DFT results

GGA-PBEsol predicts that NaNiO2 [Pmmn] has a volume of 9.8 Å³/atom. In experiments on NaNiO2 (C2/m), the volume is 9.98 Å³/atom (diffraction).
r²SCAN+D3(BJ)-ATM gives BaO(10-10) [P63/mmc] (7.8 Å film) an ionization potential of 2.90 eV. In experiments on BaO (Fm-3m), the ionisation energy is 5 eV (photoemission threshold).